Formula; Space group; System; Functional; Result; expt.
CsSn2I5; Cmmm, no. 65; -; r²SCAN+rVV10; cell volume per atom 44.5 Å3/atom; -
scandium niobate; I41md, no. 109; -; Meep, on r²SCAN with the gap of HSE06; efficiency of one zone of a flat lens at a wavelength of 365 nm 83 %; -
PdAu3Al4; R3, no. 146; -; r²SCAN; formation energy per atom -0.47 eV per atom; -
niningerite (magnesium sulfide); -; temperature: 300; r²SCAN+rVV10; c-axis κ_lat at room temperature from first-principles Boltzmann transport (r²SCAN) 19.05 W m⁻¹ K⁻¹; -
Y3AgCuAuTe6; P3m1; -; HSE; "theoretical direct gap E_g^dir 1.78 eV; crystal density 6.23 g/cm^3; energy above the lowest-energy combination of other phases 28 meV/atom"; -
Cu3ZrTeI5; P31, no. 144; -; r²SCAN+rVV10; "elastic shear modulus 11 GPa; E 29 GPa"; -
zinc tin phosphide; Pna21, no. 33; temperature: 300; Boltzmann equation in PET-MAD, on a structure that the potential relaxed and DFT didn't; "relative coherence contribution to the lattice thermal conductivity at room temperature (BTE, machine-learned potential) 0.36 %; τ_4ph⁻¹/τ_tot⁻¹ for heat-carrying phonons at room temperature (machine-learned potential, Boltzmann equation) 14.3 %; cutoff MFP giving half of the total lattice thermal conductivity at room temperature by the BTE with a machine-learned force field 473.4 nm; lattice contribution to the a-axis thermal conductivity at room temperature (MLFF + BTE) 34.93 W m⁻¹ K⁻¹; MLIP-BTE κ_l ∥ b at room temperature 35.97 W m⁻¹ K⁻¹; c-axis κ_lat at room temperature from Boltzmann transport with a machine-learned force field 36.70 W m⁻¹ K⁻¹"; ZnSnP2 (I-42d): thermal conductivity 4.2 W/(m K) (polycrystal, 300 K, flash thermal diffusivity)
Sm6OsO12; R-3; -; r²SCAN; cell volume per atom 14.5 Å3/atom; -